First-principles data

Crystal; Space group; System; Functional; Remark; Result; measured
CoIn2; Fddd; (100) surface, 6.4 Å film; MACE-MPA-0 (machine-learned potential); -; E_surf 0.96 J/m2; -
chalcopyrite CuInSe2; I-42d; -; GGA-PBEsol; -; cell volume per atom 24.1 Å³/atom; volume = 24.30 Å³/atom (293 K, diffraction)
Ca2Ir2Al3(001) slab; C2/m; 12.8 Å film; r²SCAN+rVV10; -; work function Φ 3.77 eV; -
RhCo2Ni3Al6; Amm2; -; GGA-PBEsol; -; density of electronic states g(E) within roughly 0.4 eV on either side of the Fermi level 0.504 states/eV per atom; -
MoAs2; Cmc21; neutral As vacancy (5-fold site), 36-atom cell; GGA-PBEsol; -; density of electronic states g(E) within roughly 0.4 eV on either side of the Fermi level 0.487 states/eV per atom; -
CaGaI3; C2/m; V_Ca^{×}, 30-atom cell, from the pure elements; HSE; doubtful: it includes the strain energy of another functional's geometry; defect formation enthalpy ΔHf 4.71 eV; -
Cu4Li3; C2/m; -; r²SCAN; -; density of electronic states g(E) within roughly 0.4 eV on either side of the Fermi level 0.283 states/eV per atom; -
YSc2PtGa3Ge2; Amm2; V_Ge^{×}, 36-atom cell; TM; -; density of electronic states g(E) within roughly 0.4 eV on either side of the Fermi level 0.419 states/eV per atom; -
Zn2Al3GaSe4S4; P222; -; GGA-PBEsol; -; "directional harmonic mean hole mass ⟨1/mh*⟩⁻¹ 0.797 m_0; shear modulus (VRH average) 29.65 GPa; VRH Young's modulus 74.85 GPa; frequency of the highest optical mode at Γ in the computed cell 469.0 cm^-1; alloy formation enthalpy from the P-42m parent compounds ZnGa2Se2S2 and ZnAl2Se2S2 -8.993 meV atom⁻¹; polycrystalline Poisson's ratio ν (Hill average) 0.262"; -
Ir5RhAl6; Cmmm; -; HSE; doubtful: it includes the strain energy of another functional's geometry; formation energy per atom -1.20 eV per atom; -
MnTa2F12; P-1; sheet, 1 layer; HSEsol; -; net magnetic moment μ 0.33 μB/atom; -
Y5PtZn4(101) slab; P4/mmm; 10.4 Å film; GGA-PBEsol; -; density of electronic states g(E) within roughly 0.2 eV on either side of the Fermi level 0.941 states/eV per atom; -
MgCdZn2O4; I-4; Ga_Cd, 1 in 5; GGA-PBEsol; doubtful; ΔE_sub -1.63 eV; -
InGa7As8; Pm; neutral As vacancy (site 8 of 8), 32-atom cell, from the pure elements; HSE; doubtful: it includes the strain energy of another functional's geometry; defect formation enthalpy ΔHf 3.70 eV; -
Sc2TaNbGe2(001) slab; P-4m2; 22.1 Å film; HSE; -; computed band gap Eg 0.00 eV; -
Tl2Pb2Se3(110) slab; C2/m; 12.4 Å film; GGA-PBEsol; -; IP 4.53 eV; -